1. STeTi (P3m1): r2SCAN+rVV10 cell volume per atom 23.4 Å³/atom
2. Ga2GeO5 (Pnnm): r2SCAN+rVV10 cell volume per atom 12.2 Å³/atom
3. intermetallic SrNiSn2 (Cmcm): r2SCAN cell volume per atom 24.4 Å³/atom
4. Al2GeSe (I-42d): r2SCAN cell volume per atom 23.7 Å³/atom
5. praseodymium gallium oxide (PrGaO3) (R-3c): r2SCAN cell volume per atom 11.6 Å³/atom
6. silver indium gallium sulfide (Ag2InGaS4) (I-42m): HSE06 cell volume per atom 23.2 Å³/atom
7. scheelite-type BaMoO4 (I41/a): r2SCANh cell volume per atom 16.7 Å³/atom [measured: volume 16.67 Å³/atom (298 K, diffraction)]
8. C2O4Sn (C2/c): r2SCAN+rVV10 cell volume per atom 13.3 Å³/atom
9. AlSbTeZn (Pmn21): r2SCAN+rVV10 cell volume per atom 28.7 Å³/atom
10. calcium titanium oxide (Ca4Ti4O11) (P1): r2SCAN+U cell volume per atom 11.9 Å³/atom
11. Mn3Se6Si2 (P-31c): r2SCAN cell volume per atom 22.5 Å³/atom
12. chromium titanium vanadium selenide (CrTiVSe4) (Cm): r2SCAN cell volume per atom 19.9 Å³/atom
13. aluminum sulfide (AlS) (P63/mmc): rev-vdW-DF2 cell volume per atom 21.8 Å³/atom
14. Hg2SnSiAs4 (I-4): r2SCAN cell volume per atom 26.3 Å³/atom
15. intermetallic ScZrSn (P4/nmm): r2SCAN cell volume per atom 23.8 Å³/atom
16. intermetallic Ti8Nb (P6/mmm): r2SCAN+rVV10 cell volume per atom 17.2 Å³/atom